DFT results

[DFT (PBEsol)] TiFeIrGa (F-43m): cell volume per atom = 13.0 Å³/atom
[DFT (PBEsol)] ordered SrNiCuSi0.5Ge0.5 (P3m1), 2 + 2 superlattice: cell volume per atom = 18.9 Å³/atom
[MACE-MPA-0 (machine-learned potential)] TiPdNiAl (F-43m): cell volume per atom = 14.0 Å³/atom
[GFN1-xTB (tight binding)] rock-salt InP (Fm-3m): cell volume per atom = 20.1 Å³/atom; vs observed: InP (F-43m): volume 25.41 Å³/atom (diffraction)
[r2SCAN meta-GGA] BaSrO2 (P-6m2), 1 + 1 superlattice: cell volume per atom = 18.7 Å³/atom
[DFT (PBEsol)] CoF2 (P42/mnm): cell volume per atom = 11.3 Å³/atom; vs observed: volume 11.68 Å³/atom (293 K, diffraction)
[DFT (PBEsol)] FeB-type TiSi: cell volume per atom = 14.5 Å³/atom
[PET-OMAD-S (machine-learned potential)] W2B (I4/mcm): cell volume per atom = 12.2 Å³/atom; vs observed: volume 12.26 Å³/atom (diffraction)
[r2SCAN meta-GGA] CoSi (Pnma): cell volume per atom = 11.3 Å³/atom
[r²SCAN-L] Sr2CdSi (Amm2): cell volume per atom = 31.6 Å³/atom
[SevenNet-0 (machine-learned potential)] ordered Sc0.5In0.5N (Pmn21), 2 + 2 superlattice: cell volume per atom = 15.4 Å³/atom
[DFT (PBEsol)] fluorite-type PtAl2: cell volume per atom = 17.1 Å³/atom; vs observed: volume 17.20 Å³/atom (diffraction)
[r2SCAN meta-GGA] RhLi2Ga (P21/m): cell volume per atom = 13.7 Å³/atom; vs observed: RhLi2Ga (F-43m): volume 13.72 Å³/atom (diffraction)
[MACE-MPA-0 (machine-learned potential)] Ti4Ni3Pt3 (C2/m), 2 + 2 superlattice: cell volume per atom = 14.5 Å³/atom
[DFT (PBEsol)] Au2ZnGeTe4 (I-4): cell volume per atom = 29.3 Å³/atom
[PET-OMat-S (machine-learned potential)] ordered CuSi0.5Ge0.5AsTe (R3m), 1 + 1 superlattice: cell volume per atom = 24.8 Å³/atom